First-principles data

silicon carbide (SiC) (space group P-6m2) / SevenNet-l3i5 (machine-learned potential) / ΔE (vs. R3m phase) 1231 meV atom⁻¹
Co2HfV2 (space group I4/mmm) / TPSS / D(E) averaged from about 0.2 eV below to about 0.2 eV above EF 0.783 states/eV per atom
ScPtZn (space group Cmcm) / PBEsol / D(E) averaged from about 0.2 eV below to about 0.2 eV above EF 0.494 states/eV per atom
1T-SnSe2 (space group P-3m1), +1.5% uniaxial strain along [11-20] / GW (G0W0 from PBE) / computed minimum direct band gap 1.128 eV [lab value: unstrained SnSe2 (P-3m1): smallest direct gap 1.62 eV (optical measurement)]
ordered CsCuCl1.5Br1.5 (space group Cm), +0.8% uniaxial deformation along [010] / PBEsol / computed band gap 0.00 eV
Sr2NbTiO6 (space group P4/mmm) / PBE / lattice constant a 4.007 Å / cell length c 8.007 Å / mass per unit volume 5.322 g/cc / average nearest-neighbor distance 2.149 Å
ZrNb2N3 (space group P-3m1) / PW91 / D(E) averaged from about 0.2 eV below to about 0.2 eV above EF 0.449 states/eV per atom
cadmoselite (cadmium selenide), under biaxial strain of +1.6% in the (11-20) plane, other dimensions fixed / PET-OMAD-S (machine-learned potential) / wavenumber of the lowest-lying optical phonon at the Brillouin zone centre (negative if imaginary) 35.75 cm^-1